With r²SCAN, we obtain for tetragonal Ca2MgPt4Ge3 (No. 115) (-3% biaxial strain parallel to (110)) a lattice constant a of 4.286 Å, a lattice constant c of 10.36 Å, a density of 9.666 g/cm³, a mean distance to the nearest neighbour of 2.612 Å, a shortest distance from Ge to its first shell of neighbours of 2.418 Å and a longest distance from Ge to its first shell of neighbours of 2.577 Å.

Calculations on trigonal Pt2Al3 (No. 164) (under uniaxial strain of +2.4% in the [0001] direction) with r²SCAN yield a lattice constant a of 4.181 Å, a lattice constant c of 5.319 Å, a density of 9.717 g/cm³, a mean distance to the nearest neighbour of 2.545 Å, a shortest distance from Al to its first shell of neighbours of 2.538 Å and a longest distance from Al to its first shell of neighbours of 3.060 Å. In experiments on unstrained Pt2Al3 (Ni2Al3 type, P-3m1), a = 4.207, c = 5.173 Å (powder XRD with LaB6 standard). In experiments on unstrained Pt2Al3 (phase not stated), the density is 9.862 g/cm³ (phase stable below 1794 K, X-ray).

With rVV10, we obtain for V2MoS2Se4 (P3m1) a volume of 20.7 Å³ per atom.

Calculations on orthorhombic Sr4AuCu3 (No. 25) (lattice fixed to that of Ca4AuCu3) with r²SCAN yield a mean distance to the nearest neighbour of 2.797 Å and a mean distance from the Sr site to its 7 nearest neighbours of 3.105 Å.

Calculations on cubic NbS2 (No. 205) with r2SCAN+D3(BJ) yield a volume of 18.6 Å³ per atom.

Calculations on hexagonal KLuO2 (No. 194) (at 20 gigapascals) with HSE06 yield a volume of 13.3 Å³ per atom.

Calculations on orthorhombic LaCe2Fe3Ge9 (No. 42) (+1.5% biaxial strain parallel to (001)) with SOGGA yield a density of states within about 0.4 eV of the Fermi level of 1.482 states/eV per atom.

With PET-OMat-S+D3(BJ) (machine-learned potential), we obtain for ZnBi2S4 (P-3m1) a volume of 25.8 Å³ per atom.

Calculations on Ag2ZrCl6 (R-3) with LDA yield a bulk modulus of 33 GPa.

With HSE06, we obtain for orthorhombic Pd2Pt6In (No. 44) a volume of 15.4 Å³ per atom.

Calculations on cubic TiIrCoPt (No. 216) with PBEsol yield a density of states within about 0.2 eV of the Fermi level of 1.485 states/eV per atom, a mean Fermi velocity of 1.889 10⁵ m/s, a spin polarisation near the Fermi level of -38.44 % and a largest spin moment on one atom of 1.258 μB.

With PET-MAD-S 1.6 (machine-learned potential), we obtain for Rb2NaZnF6 (I4/mmm) (on the lattice of K2NaZnF6) a shear modulus (Hill average) of 28.46 GPa, a Young's modulus (Hill average) of 74.10 GPa, a Poisson's ratio (Hill average) of 0.302, a longitudinal speed of sound in a polycrystal of 4.744 km/s, a transverse speed of sound in a polycrystal of 2.528 km/s and an elastic Debye temperature of 349.6 K.